DFT results

In3PSb2 (space group Pmm2) was studied in PET-OMat-S (machine-learned potential), where its lowest optical phonon frequency at Γ (imaginary shown as negative) equals 32.14 cm⁻¹, its average lattice thermal conductivity at 300 K equals 6.541 W/(m·K) and its direction-averaged lattice contribution to the thermal conductivity at 300 K with every element isotopically pure equals 6.561 W/(m·K).
La2GaSn (space group Amm2) was studied in r2SCAN, where its density ρ equals 6.371 g cm⁻³, its average distance from each atom to its closest neighbor equals 3.053 Å, its lattice constant a equals 4.340 Å, its unit-cell parameter b equals 4.743 Å, its lattice parameter c equals 11.81 Å and its La-site bond length averaged over the 7 nearest neighbours equals 3.361 Å.
Co2HfSi2 (space group I4/mmm) (+0.75% biaxial strain in the (100) plane) was studied in r2SCAN, where its mean atomic volume equals 13.2 Å3/atom.
Within M06-SX, KS (space group Immm) is found to have a computed minimum direct band gap of 2.979 eV.
Sr2AgAu4Sb3 (space group P-4m2) was studied in PET-MAD-S 1.6 (machine-learned potential) (remark: without LO-TO splitting), where its highest Γ-point phonon frequency equals 177 cm⁻¹.
Within HSE06, ZrTi3C2S2 (space group P3m1) is found to have a mean atomic volume of 13.0 Å3/atom.
Cu3Pt (space group I4/mmm) was studied in HSE06, where its N(E) within ~0.2 eV of EF equals 0.236 states/eV per atom and its ⟨vF⟩ equals 10.14 10⁵ m/s.
Cs2CaI3Cl (space group Immm) was studied in r2SCAN (remark: without LO-TO splitting), where its highest Γ-point phonon frequency equals 258 cm⁻¹.
Within HSE06, MnBeZn2O4 (space group I-42m) (uniaxial [110] strain of -0.8%) is found to have a total magnetic moment per atom of 0.62 μ_B/atom.
In experiments on Li2SnF6 (P-31m), a = 4.95, c = 4.56 Å (α, Li2ZrF6 type, low-temperature phase). Li2SnF6 (space group P-31m) was studied in r2SCAN, where its density ρ equals 4.309 g cm⁻³, its average distance from each atom to its closest neighbor equals 1.988 Å, its lattice constant a equals 4.909 Å, its lattice parameter c equals 4.553 Å and its Sn-site bond length averaged over the 6 nearest neighbours equals 1.987 Å.
MgAg2GeTe4 (space group I-42m) was studied in LDA, where its mean atomic volume equals 30.3 Å3/atom.
Within r2SCAN, V2MnIr2Ru (space group I4mm) (remark: doubtful: it relaxed to a cell whose proportions differ from the given one's by over 8%) is found to have a total magnetic moment per atom of 1.09 μ_B/atom.
Experimentally, LaNbO4 (monoclinic fergusonite, C2/c) has a band gap of 4.35 eV (powder, UV-vis diffuse reflectance). Within DD-RSH-CAM, LaNbO4 (space group I41/amd) is found to have a computed band gap of 7.44 eV.
PbAg2SiSTe3 (space group Cm) was studied in HSE06, where its computed band gap equals 1.46 eV.
BaCu2O2 (space group I41/amd) was studied in r2SCAN, where its lowest optical phonon frequency at Γ (imaginary shown as negative) equals 50.01 cm⁻¹, its ε∞ (isotropic average) equals 5.543 and its directionally averaged long-wavelength refractive index equals 2.354.
Within HSE06, CaAl4 (space group I4/mmm) is found to have a N(E) within ~0.2 eV of EF of 0.205 states/eV per atom.
Within PBEsol, MgCdGe2As4 (space group I-4) (+1% uniaxial strain along [100]) is found to have a mean atomic volume of 24.8 Å3/atom.
MgVAsO2F8 (space group Cm) was studied in r2SCAN+D3(BJ), where its lowest optical phonon frequency at Γ (imaginary shown as negative) equals 37.47 cm⁻¹.
Experiment gives ScF3 (Pm-3m) a volume of 16.15 Å³/atom (300 K, diffraction). ReO3-type ScF3 was studied in LDA, where its mean atomic volume equals 15.7 Å3/atom.
Within HSE06, wolframite-type InNbO4 is found to have a lowest optical phonon frequency at Γ (imaginary shown as negative) of 119.1 cm⁻¹.
Within PET-OMat-S (machine-learned potential), In4P3As (space group Pmm2) (remark: without LO-TO splitting) is found to have a highest Γ-point phonon frequency of 313 cm⁻¹.
Rb2HfBr4I2 (space group C2/m) was studied in r2SCAN (remark: doubtful), where its CBM effective mass equals 1.53 m_0.
BaPH (space group R3m) was studied in LDA, where its mean atomic volume equals 23.0 Å3/atom.
TiTaW2Mo4 (space group R-3m) was studied in PET-MAD-S 1.6 (machine-learned potential), where its compression modulus equals 192 GPa.